Simulation summary

Al4GaAs5 [Cm], neutral native Al interstitial, 30-atom supercell by PBE+D3 => calculated largest spacing between adjacent energy levels near the Fermi level 0.297 eV, calculated occupied-unoccupied gap 0.000 eV
Suzuki phase MnNa6Cl8 by HSEsol => calculated largest spacing between adjacent energy levels near the Fermi level 5.129 eV, calculated occupied-unoccupied gap 5.129 eV, maximum local spin moment 4.565 Bohr magnetons
GeSiC2 [P3m1], biaxially strained by -1% in the (0001) plane by HSE => calculated largest spacing between adjacent energy levels near the Fermi level 2.554 eV, calculated occupied-unoccupied gap 2.554 eV
V2CaO6 [C2/m] by GGA-PBE => calculated largest spacing between adjacent energy levels near the Fermi level 2.698 eV, calculated occupied-unoccupied gap 2.698 eV
2H-SnS2 [P-3m1], Hf substituting for Sn, 1 in 9 by HSE06@PBE => calculated largest spacing between adjacent energy levels near the Fermi level 1.814 eV, calculated occupied-unoccupied gap 1.814 eV; vs experiment: undoped SnS2 (CdI2 type, P-3m1): band gap = 2.22 eV (single crystal, 300 K, indirect, allowed transitions, optical absorption)
Al2GaN3 [P3m1], neutral Al vacancy defect (site 2 of 2), 24-atom supercell by revPBE (remark: doubtful: the moment doesn't fit the electron count, so bands are partly filled on this k-mesh) => calculated largest spacing between adjacent energy levels near the Fermi level 1.620 eV, calculated occupied-unoccupied gap 0.000 eV; vs experiment: Al2GaN3 (alloy, P63mc): band gap = 4.87 eV (film, optical transmittance and reflectance)
Ti3HfO8 [C222] by GGA-PBEsol => calculated largest spacing between adjacent energy levels near the Fermi level 2.286 eV, calculated occupied-unoccupied gap 2.286 eV
Sn2S3Se [P1] by PBE0 => calculated largest spacing between adjacent energy levels near the Fermi level 2.052 eV, calculated occupied-unoccupied gap 2.052 eV
Hf2ZrTiO8 [I-42m], neutral O interstitial, 24-atom cell by HSEsol => calculated largest spacing between adjacent energy levels near the Fermi level 4.718 eV, calculated occupied-unoccupied gap 4.718 eV
Ga5AlP6 [C222], C substituting for P (next to 4 Ga), 1 in 12 by WC => calculated largest spacing between adjacent energy levels near the Fermi level 1.306 eV, calculated occupied-unoccupied gap 0.000 eV
rock-salt RbCl, neutral native Rb interstitial, 32-atom supercell by HSE => calculated largest spacing between adjacent energy levels near the Fermi level 6.012 eV, calculated occupied-unoccupied gap 0.000 eV, maximum local spin moment 0.007 Bohr magnetons; vs experiment: undoped RbCl (rock salt, Fm-3m): band gap = 8.5 eV (mostly low-temperature values)
Mo3WS8 [P1], Ta replacing Mo (site 2 of 3), 1 out of 12 by GGA-PBEsol => calculated largest spacing between adjacent energy levels near the Fermi level 0.560 eV, calculated occupied-unoccupied gap 0.000 eV